In the lab, As2Te3 (C2/m) shows a volume of 28.35 Å³/atom (300 K, diffraction). At the r²SCAN+D3(BJ) level, β-arsenic tritelluride shows a volume of 28.0 Å³ per atom.

According to rSCAN, tetragonal Ba4CuAuSb2 (space group P4/mmm) has a volume of 35.2 Å³ per atom.